[SevenNet-0 (machine-learned potential)] AgCu2Sn (Amm2, no. 38): bulk modulus = 98 GPa
[PBE0@PBE] AgAlSeS (I212121): computed band gap = 3.4 eV
[DFT (LDA)] Cs2ClI (R-3m, no. 166): computed band gap = 3.8 eV
[DFT-PBEsol] wurtzite AlSb: V/N = 29 Å³ per atom; vs observed: AlSb (F-43m): volume = 28.86 Å³/atom (diffraction)
[SCAN] rock-salt ZnS (Fm-3m): V/N = 16 Å³ per atom; vs observed: ZnS (16-layer polytype, P63mc): volume = 19.78 Å³/atom (diffraction)
[DFT (r2SCAN)] AgAl2NbCo8 (P3m1, no. 156): computed band gap = 0.0 eV
[rev-vdW-DF2] RuO4 (C2/c): V/N = 15 Å³ per atom
[vdW-DF-cx] MoRu (P-3m1, no. 164): V/N = 15 Å³ per atom
[DFT (r2SCAN)] SnSi3 (P3m1, no. 156), -1.6% biaxial strain in the (0001) plane: V/N = 23 Å³ per atom
[PET-MAD-S 1.6 (machine-learned potential)] Ta2W3CN4 (I4/mmm) (remark: without LO-TO splitting): maximum zone-center phonon frequency (no LO-TO splitting) = 668 1/cm
[DFT-PBEsol] HfSiO4 (Fmmm, no. 69), -2.4% uniaxial strain along [010], other dimensions held: hole effective mass m_h* harmonically averaged over directions = 1.792 m₀, energy relative to the unstrained structure = 5.521 meV/atom, σ (uniaxial, tension positive) = -2.904 GPa
[SevenNet-l3i5 (machine-learned potential)] rhombohedral Sb, -2.25% uniaxial strain along [1-100]: energy relative to the unstrained structure = 1.956 meV/atom, σ (uniaxial, tension positive) = -0.839 GPa